Computed values

r2SCAN+rVV10 gives KMgSnSbO6 [P-3] an E_f of -2.03 eV atom⁻¹.
HSE predicts that ilmenite-type TiMgO3 has an E_f of -3.10 eV atom⁻¹. Measurements on it find a formation enthalpy of -3.26 eV/atom (298 K, Kubaschewski's thermochemical tables).
r2SCAN+rVV10 gives Mg3In6Te8 [P-3m1] an E_f of -0.55 eV atom⁻¹.
r²SCAN predicts that In8Ge7O28C [Cm, no. 8] (spin polarization neglected) has an E_f of -1.75 eV atom⁻¹.
r2SCAN+rVV10 gives Sr4Bi2O [I4mm] an E_f of -1.74 eV atom⁻¹.
r2SCAN+U gives SnV2O7 [Pa-3] an E_f of -2.20 eV atom⁻¹.
HSE predicts that Hf2Ti9SbO24 [P2] has an E_f of -3.08 eV atom⁻¹.
r²SCAN gives La9O9(O3)(O2)4 [Cm] an E_f of -2.87 eV atom⁻¹.
r²SCAN gives HgTa3Ti [P4/nmm, no. 129] an E_f of -0.03 eV atom⁻¹.
r²SCAN gives Pd2Mo [P2/m, no. 10] an E_f of -0.02 eV atom⁻¹.
r²SCAN predicts that FeW2Ge6 [Immm, no. 71] has an E_f of 0.22 eV atom⁻¹.
HSE gives CuHoBaS3 [Cmcm, no. 63] an E_f of -1.94 eV atom⁻¹.
r²SCAN gives Al3Pm [P63/mmc, no. 194] an E_f of -0.49 eV atom⁻¹.
r²SCAN predicts that YLiC3Te2 [P21/m, no. 11] has an E_f of -0.85 eV atom⁻¹.
r²SCAN predicts that Pt3Cu4AgO8 [P2/m, no. 10] has an E_f of -0.62 eV atom⁻¹.
r2SCANh gives La8PdTa6MoO32 [P1] an E_f of -3.25 eV atom⁻¹.
r²SCAN gives Al17PdCo21Te2 [P3m1, no. 156] an E_f of -0.44 eV atom⁻¹.
r²SCAN predicts that Ti6Si8SbSe [Imm2, no. 44] has an E_f of -0.64 eV atom⁻¹.
r2SCAN+rVV10 predicts that BeSr2SbAs [I4122, no. 98] has an E_f of -0.96 eV atom⁻¹.
r²SCAN gives Np4CN3 [P4/mmm, no. 123] an E_f of -1.22 eV atom⁻¹.
r2SCAN+rVV10 gives NiIrPt3Cu9Ga2 [Pm] an E_f of -0.17 eV atom⁻¹.
r²SCAN gives ZnCaLi4 [Cmmm, no. 65] an E_f of -0.04 eV atom⁻¹.
r²SCAN predicts that ZrCe2N3 [P-3m1, no. 164] has an E_f of -1.78 eV atom⁻¹.
r²SCAN gives YI [P-6m2, no. 187] an E_f of -0.94 eV atom⁻¹.
r2SCANh predicts that HgRa3Na2As2S2 [P-3m1, no. 164] has an E_f of -1.34 eV atom⁻¹.
r²SCAN predicts that DyLaO3 [Pnma, no. 62] has an E_f of -3.79 eV atom⁻¹.
r²SCAN predicts that Al2Re10W3V5 [I4/mmm, no. 139] has an E_f of -0.32 eV atom⁻¹.
r2SCAN+U gives AlFeCa2O5 [Pmc21, no. 26] an E_f of -2.90 eV atom⁻¹. In experiments on Ca4Al2Fe2O10 (Ima2), the formation enthalpy is -5090.3 kJ/mol (293 K).
r²SCAN gives TlCd8Ag2La [R-3m, no. 166] an E_f of -0.15 eV atom⁻¹.
r2SCAN+U predicts that Mn17O32As6 [P-1, no. 2] has an E_f of -1.88 eV atom⁻¹.
HSE predicts that Hf2N2Po [Immm, no. 71] has an E_f of -1.42 eV atom⁻¹.
r²SCAN predicts that Hf12La5BaN18 [C2/m, no. 12] has an E_f of -1.80 eV atom⁻¹.